Simulation summary

PET-OMAD-S (machine-learned potential) gives MgHgBeS3 in Imm2 (remark: without LO-TO splitting) a top zone-centre optical mode of 530 cm⁻¹.
r²SCAN predicts that BaRuAs in P4/nmm, #129 (remark: without LO-TO splitting) has a top zone-centre optical mode of 266 cm⁻¹.
MACE-MPA-0+D3(BJ) (machine-learned potential) predicts that ZnSc2SnN4 in I-4, #82 (remark: without LO-TO splitting) has a top zone-centre optical mode of 587 cm⁻¹.
PET-OMat-S (machine-learned potential) gives ZrTi2N3 in P4/nmm (remark: without LO-TO splitting) a top zone-centre optical mode of 572 cm⁻¹.
HISS predicts that LaPd2Al in R-3m (remark: without LO-TO splitting) has a top zone-centre optical mode of 275 cm⁻¹.
rVV10 predicts that LaFClI in R3m, #160 (remark: without LO-TO splitting) has a top zone-centre optical mode of 299 cm⁻¹.
HSE06 predicts that K2Na2TiTe4 in C222 (remark: without LO-TO splitting) has a top zone-centre optical mode of 292 cm⁻¹.
SevenNet-l3i5+D3(BJ) (machine-learned potential) predicts that Hf2PtSe3STe2 in Cm (+3% biaxial strain in the (001) plane) (remark: without LO-TO splitting) has a top zone-centre optical mode of 297 cm⁻¹.
PBEsol predicts that Hg3NBr3 in Pm, #6 (remark: without LO-TO splitting) has a top zone-centre optical mode of 516 cm⁻¹.
r²SCAN gives NbAs in I41md (+1% biaxial strain in the (110) plane) (remark: without LO-TO splitting) a top zone-centre optical mode of 263 cm⁻¹. Experiment gives NbAs (I41md) a highest zone-centre phonon of 268 cm⁻¹ (at room temperature, by Raman spectroscopy, on a single crystal).
rVV10 predicts that GaTe in R-3m, #166 (+0.75% strain applied along the [11-20] axis) (remark: without LO-TO splitting) has a top zone-centre optical mode of 265 cm⁻¹. When unstrained GaTe (monoclinic layered, C2/m) is measured, the highest zone-centre phonon is 283 cm⁻¹ (single crystal, 300 K, micro-Raman).
PBEsol gives LiZnPO4 in I-4, #82 (remark: without LO-TO splitting) a top zone-centre optical mode of 1001 cm⁻¹.
rVV10 predicts that BiSbTe5 in Cm, #8 (uniaxially strained by -3% along [010], zero transverse strain) (remark: without LO-TO splitting) has a top zone-centre optical mode of 162 cm⁻¹.
r²SCAN gives Cd2Zn3S2Te3 in R3m, #160 ((0001) in-plane biaxial strain of +1.6%) (remark: without LO-TO splitting) a top zone-centre optical mode of 309 cm⁻¹.
LDA gives Ca3PbO5 in P-43m (remark: without LO-TO splitting) a top zone-centre optical mode of 590 cm⁻¹.
PET-OMAD-S+D3(BJ) (machine-learned potential) gives LaTeCl in P63mc (remark: without LO-TO splitting) a top zone-centre optical mode of 183 cm⁻¹.
rVV10 gives ReSeTe in Pm, #6 (remark: without LO-TO splitting) a top zone-centre optical mode of 243 cm⁻¹.
vdW-DF2 predicts that MgAcSiBr in R-3m, #166 (in the unit cell of MgAcGeBr) (remark: without LO-TO splitting) has a top zone-centre optical mode of 299 cm⁻¹.
rigid-ion Morse (force field) gives CaZrSn2O7 in C2, #5 (remark: without LO-TO splitting) a top zone-centre optical mode of 887 cm⁻¹.
r2SCAN+D3(BJ) gives 3R-NbSe2 ((0001) in-plane biaxial strain of -0.5%) (remark: without LO-TO splitting) a top zone-centre optical mode of 287 cm⁻¹.
GFN1-xTB (tight binding) predicts that Si-III (-1.5% strain applied along the [001] axis) (remark: without LO-TO splitting) has a top zone-centre optical mode of 398 cm⁻¹. Experimentally, unstrained Si (Fd-3m) has a highest zone-centre phonon of 520 cm⁻¹ (Raman scattering).
PBEsol predicts that PtPdIn in C2/m (remark: without LO-TO splitting) has a top zone-centre optical mode of 192 cm⁻¹.
HSE06 predicts that WMoO6 in R3m, #160 (8 GPa) (remark: without LO-TO splitting) has a top zone-centre optical mode of 1141 cm⁻¹.
r²SCAN predicts that Ba2LuAsO6 in Fm-3m, #225 (remark: without LO-TO splitting) has a top zone-centre optical mode of 733 cm⁻¹.
PET-OMAD-S (machine-learned potential) gives Ta6AgAu3 in Amm2, #38 (remark: without LO-TO splitting) a top zone-centre optical mode of 182 cm⁻¹.
PET-OMat-S (machine-learned potential) gives LaCoRh in Imma, #74 (in the unit cell of LaIrRh) (remark: without LO-TO splitting) a top zone-centre optical mode of 180 cm⁻¹.
HSE06 gives Mg2SeTe in R-3m, #166 (+1% strain applied along the [1-100] axis) (remark: without LO-TO splitting) a top zone-centre optical mode of 306 cm⁻¹.
MACE-MPA-0 (machine-learned potential) predicts that TaP in I41md (+1.6% biaxial strain in the (001) plane, other dimensions held) (remark: without LO-TO splitting) has a top zone-centre optical mode of 320 cm⁻¹. In experiments on unstrained TaP (I41md), the highest zone-centre phonon is 411 cm⁻¹ (single crystal, Raman at room temperature).
r²SCAN predicts that In3Al2PSb4 in R3m, #160 ((0001) in-plane biaxial strain of +2%) (remark: without LO-TO splitting) has a top zone-centre optical mode of 413 cm⁻¹.
rev-vdW-DF2 gives rhombohedral Bi2Te3 in R-3m, #166 (-1.5% strain applied along the [11-20] axis) (remark: without LO-TO splitting) a top zone-centre optical mode of 140 cm⁻¹. Experiment gives unstrained Bi2Te3 (R-3m) a highest zone-centre phonon of 134 cm⁻¹ (single crystal, 298 K, A1g Raman mode, bulk, Raman spectroscopy).
optPBE-vdW gives SrTl2P2 in P6_3/mmc, #194 (remark: without LO-TO splitting) a top zone-centre optical mode of 230 cm⁻¹.
r²SCAN gives vacancy-ordered double perovskite Cs2HfBr6 in Fm-3m, #225 (in the unit cell of Cs2HfCl6) (remark: without LO-TO splitting) a top zone-centre optical mode of 214 cm⁻¹.